Within MVS, As2 S1 Se1 Te1 (P2/m, monoclinic) (in the Sb2STeSe lattice) is found to have a calculated energy band gap of 0.37 eV.
In1 Rh1 (P6_3/mmc, hexagonal) (in the PdIn lattice) was studied in HSE06 (remark: doubtful), where its mean magnitude of the group velocity on the Fermi surface equals 3.975 10⁵ m/s.
Within vdW-DF-cx, Ca1 Cl2 I1 In1 (Cmc2_1, orthorhombic) is found to have a ΔHf of -1.90 eV atom⁻¹.
Cs1 F6 Fr1 Pb2 (Fm-3m, cubic) ((111)-plane biaxial strain: -0.8%) was studied in r²SCAN, where its E_strain equals 0.460 meV per atom and its mean in-plane normal stress in the tension-positive convention equals -0.404 GPa.
Within r2SCAN+rVV10, ordered TlI0.5Cl0.5 (Amm2, orthorhombic) ((001) plane strained biaxially by +1%, remaining dimensions unchanged) (remark: without LO-TO splitting) is found to have a highest-frequency Γ mode without LO–TO splitting of 109 1/cm.
Ba1 O8 P2 Si1 (C2/m, monoclinic) ([010] axis strained by -3%, remaining dimensions unchanged) was studied in B3LYP, where its calculated energy band gap equals 7.76 eV.
In experiments on unstrained CaSiO3 (pseudowollastonite, C2/c), the refractive index is 1.611 (at 589 nm). two-layer pseudowollastonite (CaSiO3) ((001) plane strained biaxially by +2%, remaining dimensions unchanged) was studied in r2SCAN+D4, where its average high-frequency dielectric constant equals 2.681 and its directionally averaged long-wavelength refractive index equals 1.637.
Within PET-MAD-S 1.6 (machine-learned potential), ordered Cd0.25Zn0.75WO4 (P2, monoclinic) ((100)-plane biaxial strain: +1%) is found to have an average volume per atom of 11.5 Å³ per atom.
Within HSE06, WRu2VC4 (Pmm2) is found to have a calculated energy band gap of 0.00 eV.
HfTiSe2Te2 (P-3m1) (+0.5% uniaxial strain along [11-20]) was studied in r2SCAN+D3(BJ), where its mean ε_trans equals -0.099 %.
As1 Ga6 P2 Sb3 (P3m1, trigonal) (uniaxial strain ε = +2.4% along [0001]) was studied in r2SCAN+SOC, where its E_strain equals 5.370 meV per atom and its uniaxial tensile stress (negative in compression) equals 2.854 GPa.
Ag1 Mg1 Sr2 (P4/mmm, tetragonal) (in the Sr2AgZn lattice) was studied in MS2 (remark: doubtful), where its mean magnitude of the group velocity on the Fermi surface equals 4.221 10⁵ m/s.
Within SCAN, Ba1 Hf1 Nb1 O6 Sr1 (F-43m, cubic) is found to have a density of states within about 0.2 eV of the Fermi energy of 0.238 states/eV per atom.
In2 Te1 (R-3m, rhombohedral) was studied in LDA, where its calculated energy band gap equals 0.00 eV.
Within GGA-PBEsol, Ag1 K5 O2 S1 (P4/mmm, tetragonal) (remark: doubtful) is found to have a hole effective mass (harmonic mean over directions) of 2.158 m₀.
zincblende TiN was studied in PBEsol+DMFT, where its long-time d-shell moment in the paramagnet (maximum over sites) equals 0.064 Bohr magnetons, its largest equal-time local magnetic moment of any d shell equals 1.405 Bohr magnetons and its m*/m_band equals 1.149.
Within HSE12s+SOC, Co2 Ge2 La1 (I4/mmm, tetragonal) is found to have an average volume per atom of 16.9 Å³ per atom.
As2 La1 Pd1 (R-3m, rhombohedral) was studied in r²SCAN (remark: doubtful: it relaxed to a cell whose proportions differ from the given one's by over 8%), where its compression modulus equals 92 GPa.
Within vdW-DF3-opt1, InAl3N3P (P3m1) is found to have an average volume per atom of 14.0 Å³ per atom.
Within PET-MAD-S 1.6 (machine-learned potential), C1 Mg1 N2 (R-3m, rhombohedral) ([11-20] axis strained by -2.4%, remaining dimensions unchanged) is found to have an E_strain of 2.916 meV per atom and a uniaxial tensile stress (negative in compression) of -3.679 GPa.
Within SG4, LaAgCuZn3 (Amm2) is found to have a density of states within about 0.4 eV of the Fermi energy of 0.480 states/eV per atom.
Measurements on ZnSe (F-43m) find a volume of 22.55 Å³/atom (diffraction). ZnSe (P6222) was studied in LDA, where its average volume per atom equals 19.5 Å³ per atom.
Experimentally, unstrained WC (P-6m2) has a volume of 10.38 Å³/atom (diffraction). hexagonal WC (P-6m2) (+1.6% uniaxial strain along [0001]) was studied in SevenNet-0 (machine-learned potential), where its average volume per atom equals 10.6 Å³ per atom.
Within WC, InNiSb (F-43m) is found to have a calculated energy band gap of 0.00 eV.
C2 Ge1 Nb4 Sb1 (P-6m2, hexagonal) was studied in GGA-PBEsol, where its resistivity ρ at 300 K equals 24.9 uOhm cm.
Cs1 Li1 Te1 (P-6m2, hexagonal) was studied in GGA-PBEsol, where its wavenumber of the lowest-lying optical phonon at the Brillouin zone centre (negative if imaginary) equals 62.28 1/cm, its average high-frequency dielectric constant equals 4.499, its directionally averaged long-wavelength refractive index equals 2.121 and its birefringence Δn (ne − no) equals 0.031.
Within r²SCAN, Ag1 Cl5 Li4 (R3m, rhombohedral) is found to have a hole effective mass (harmonic mean over directions) of 2.627 m₀.
Within HSE06, K1 Li1 S1 (P4/nmm, tetragonal) is found to have a ΔHf of -1.32 eV atom⁻¹.
Within r²SCAN, CuIn2 (Fm-3m) is found to have a ΔHf of -0.08 eV atom⁻¹.
Sc2S (P63/mmc) was studied in LDA, where its density of states within about 0.2 eV of the Fermi energy equals 1.670 states/eV per atom.
Within GGA-PBEsol, B27 TiSi ((001)-plane biaxial strain: -0.5%) is found to have a density of states within about 0.2 eV of the Fermi energy of 0.299 states/eV per atom, an E_strain of 0.802 meV per atom and a mean in-plane normal stress in the tension-positive convention of -1.730 GPa.
Within r2SCAN+D3(BJ)-ATM, Au2 Cu1 Sn1 (R3m, rhombohedral) is found to have a ΔHf of 0.00 eV atom⁻¹.